{"formula": "LuScPd4Ag4", "sg": "Amm2, No. 38", "case": "spin-orbit: if heavy", "xc": "the Boltzmann equation for a metal (r2SCAN, scaled by Ziman's formula, with PBEsol's spin-orbit correction)", "phonon-limited resistivity at 77 K by Ziman's formula in r2SCAN, with any correction for spin-orbit coupling [μΩ cm]": 1.31}
{"formula": "Co7ZnB4", "sg": "Cmmm, No. 65", "xc": "r²SCAN", "formation energy [eV/atom]": -0.12}
{"formula": "K7BaHfNb7O24", "sg": "R3m, No. 160", "xc": "r²SCAN", "remark": "without LO-TO splitting", "highest zone-center phonon frequency [cm-1]": 890}
{"formula": "ScHf3N4", "sg": "P4/nmm, No. 129", "xc": "LDA", "shear modulus [GPa]": 182, "Young's modulus [GPa]": 451}
{"formula": "CuAlO2", "sg": "R-3m, No. 166", "case": "temperature: 300", "xc": "Boltzmann equation in PET-MAD, on a structure that the potential relaxed and DFT didn't", "share of the lattice thermal conductivity that is tunnelling between modes at 300 K by the Boltzmann equation in a learned potential [%]": 0.30, "share of the heat-carrying phonons' scattering that is by four-phonon collisions at 300 K by the Boltzmann equation in a learned potential [%]": 7.8, "free path beyond which half of the heat is carried at 300 K by the Boltzmann equation in a learned potential [nm]": 98.5, "lattice thermal conductivity along a at 300 K by the Boltzmann equation in a learned potential [W/(m K)]": 51.64, "lattice thermal conductivity along b at 300 K by the Boltzmann equation in a learned potential [W/(m K)]": 51.64, "lattice thermal conductivity along c at 300 K by the Boltzmann equation in a learned potential [W/(m K)]": 81.02, "measured": "thermal conductivity 3.5 W/(m K) (delafossite, 298 K)"}
{"formula": "AlSbO4", "sg": "Pbcn, No. 60", "xc": "r²SCAN", "lattice thermal conductivity along a at 300 K by the Boltzmann equation in r2SCAN [W/(m K)]": 38.99, "lattice thermal conductivity along b at 300 K by the Boltzmann equation in r2SCAN [W/(m K)]": 23.36, "lattice thermal conductivity along c at 300 K by the Boltzmann equation in r2SCAN [W/(m K)]": 32.06, "free path beyond which half of the heat is carried at 300 K by the Boltzmann equation in r2SCAN [nm]": 103.6, "mean lattice thermal conductivity with one isotope of each element at 300 K by the Boltzmann equation in r2SCAN [W/(m K)]": 31.91, "share of the heat-carrying phonons' scattering that is by four-phonon collisions at 300 K by the Boltzmann equation in r2SCAN [%]": 1.5}
{"formula": "PtSn4", "sg": "Ccce, No. 68", "xc": "r²SCAN", "calculated band gap [eV]": 0.00, "measured": "band gap 0 eV (orthorhombic PtSn4 type, metallic, no gap)"}
{"formula": "KCuS2", "sg": "P4/mbm, No. 127", "xc": "r²SCAN", "calculated band gap [eV]": 1.12}
{"formula": "KNb3C2S2", "sg": "P6_3/mmc, No. 194", "xc": "r²SCAN", "volume [Å³/atom]": 15.6}
{"formula": "MgBe5Pd2Te8", "sg": "P-4m2", "xc": "r2SCAN+rVV10", "density [g/cm³]": 5.49, "energy above competing phases [meV/atom]": 86, "cohesive energy [eV/atom]": 3.56}
{"formula": "Ta3Os", "sg": "P4/mmm", "case": "(101) surface", "xc": "GGA-PBEsol", "work function [eV]": 3.99}
{"formula": "PbNd3MgSb3O14", "sg": "R-3m, No. 166", "case": "temperature: 300", "xc": "Boltzmann equation in PET-OMat, on a structure that the potential relaxed and DFT didn't", "mean lattice thermal conductivity at 300 K by the Boltzmann equation in a learned potential [W/(m K)]": 2.01, "lattice thermal conductivity in its best direction at 300 K by the Boltzmann equation in a learned potential [W/(m K)]": 2.06, "lattice thermal conductivity in its worst direction at 300 K by the Boltzmann equation in a learned potential [W/(m K)]": 1.92, "ratio of the best direction's lattice thermal conductivity to the worst's at 300 K by the Boltzmann equation in a learned potential": 1.07, "mean lattice thermal conductivity with one isotope of each element at 300 K by the Boltzmann equation in a learned potential [W/(m K)]": 2.02, "mean width of the phonons, as a share of their frequency, at 300 K by the Boltzmann equation in a learned potential [%]": 3.70}
{"formula": "BaNb3O6", "sg": "P-62m, No. 189", "case": "spin-orbit: if heavy", "xc": "anisotropic Eliashberg theory in r2SCAN", "superconducting temperature by anisotropic Eliashberg theory in r2SCAN, with any correction for spin-orbit coupling [K]": 0.0}
{"formula": "In4C6Te5", "sg": "P-3m1, No. 164", "xc": "r2SCAN+rVV10", "formation energy [eV/atom]": -0.21}
{"formula": "TiNBr", "sg": "P4/nmm", "xc": "HSE", "calculated band gap [eV]": 1.56}
{"formula": "CaSc2O4", "sg": "Fd-3m, No. 227", "xc": "r²SCAN", "volume [Å³/atom]": 13.3, "measured": "CaSc2O4 (Pnma): volume 12.20 Å³/atom (diffraction)"}
{"formula": "Zn4Sb7AsO16", "sg": "Pm", "xc": "HSE", "calculated band gap [eV]": 3.56}
{"formula": "CaZr2Ge2O6(BO3)2", "sg": "R-3, No. 148", "xc": "r²SCAN", "density [g/cm³]": 4.65, "energy above competing phases [meV/atom]": 21, "cohesive energy [eV/atom]": 6.39}
{"formula": "V2Mo6MnFe(01-18) slab", "sg": "R3m, No. 160", "xc": "r²SCAN", "surface energy [J/m2]": 2.95}
{"formula": "HfO2", "sg": "Pbcn", "xc": "a calculation of effective masses (r2SCAN on HSE06's structure, without spin-orbit coupling)", "electron mass in the lightest direction [mₑ]": 0.76, "electron mass in the heaviest direction [mₑ]": 1.43, "density-of-states mass of the electrons [mₑ]": 1.71, "electrons' distance to the next band at their edge [eV]": 0.20, "electrons' least distance to the next band, among the states near their edge [eV]": 0.00, "distance from the electrons' edge to the other spin's [eV]": 0.00}
{"formula": "Pu2C3-type Th2C3", "xc": "GGA-PBEsol", "density [g/cm³]": 10.94, "energy above competing phases [meV/atom]": -42, "states at Fermi level [per eV per atom]": 0.43}
{"formula": "CdAsP", "sg": "I2_12_12_1, No. 24", "case": "temperature: 600, bands: hse06, carriers: holes, doping: 19", "xc": "phonons at Γ and the response to a field (r2SCAN)", "static permittivity, as AMSET was given it": 15.5, "polar phonon's effective energy [meV]": 16}
{"formula": "ThSn4", "sg": "P4/mmm", "case": "(001) surface", "xc": "r²SCAN", "work function [eV]": 4.46}
{"formula": "Ti3C2O2", "sg": "R-3m", "case": "spin-orbit: if heavy", "xc": "r²SCAN", "resistivity at 300 K of a square wire 8 nm wide in r2SCAN, with any correction for spin-orbit coupling [μΩ cm]": 78.9}
{"formula": "AgGa3", "sg": "Pmm2", "xc": "r2SCAN+rVV10", "net magnetic moment [μB/atom]": 0.00}
{"formula": "SnTe2(0001) slab", "sg": "P-3m1, No. 164", "xc": "r2SCAN+rVV10", "work function [eV]": 5.18}
{"formula": "Al2TiO5", "sg": "Cc, No. 9", "xc": "HSE", "net magnetic moment [μB/atom]": 0.00}
{"formula": "LiSiBO4", "sg": "I-4, No. 82", "case": "temperature: 300", "xc": "r²SCAN", "lattice thermal conductivity in its best direction at 300 K by the Boltzmann equation in r2SCAN [W/(m K)]": 28.30, "mean lattice thermal conductivity with one isotope of each element at 300 K by the Boltzmann equation in r2SCAN [W/(m K)]": 28.63, "share of the heat-carrying phonons' scattering that is by four-phonon collisions at 300 K by the Boltzmann equation in r2SCAN [%]": 5.8, "free path beyond which half of the heat is carried at 300 K by the Boltzmann equation in r2SCAN [nm]": 43.4, "lattice thermal conductivity along a at 300 K by the Boltzmann equation in r2SCAN [W/(m K)]": 28.30, "lattice thermal conductivity along b at 300 K by the Boltzmann equation in r2SCAN [W/(m K)]": 28.30}
{"formula": "Ta2As", "sg": "Pnnm", "case": "(110) surface", "xc": "r2SCAN+rVV10", "surface energy [J/m2]": 2.23}
{"formula": "BO", "sg": "Pnnm, No. 58", "case": "start: r²SCAN", "xc": "GW (G₀W₀@r2SCAN)", "calculated band gap [eV]": 5.80}
{"formula": "InAlSb2", "sg": "R3m, No. 160", "case": "temperature: 300", "xc": "Boltzmann equation in PET-MAD, on a structure that the potential relaxed and DFT didn't", "share of the lattice thermal conductivity that is tunnelling between modes at 300 K by the Boltzmann equation in a learned potential [%]": 0.43, "share of the heat-carrying phonons' scattering that is by four-phonon collisions at 300 K by the Boltzmann equation in a learned potential [%]": 20.0, "free path beyond which half of the heat is carried at 300 K by the Boltzmann equation in a learned potential [nm]": 186.5, "lattice thermal conductivity along a at 300 K by the Boltzmann equation in a learned potential [W/(m K)]": 15.73, "lattice thermal conductivity along b at 300 K by the Boltzmann equation in a learned potential [W/(m K)]": 15.73, "lattice thermal conductivity along c at 300 K by the Boltzmann equation in a learned potential [W/(m K)]": 12.59}
{"formula": "NbV3O4(PO4)4", "sg": "I4, No. 79", "xc": "r2SCAN+U", "net magnetic moment [μB/atom]": 0.00}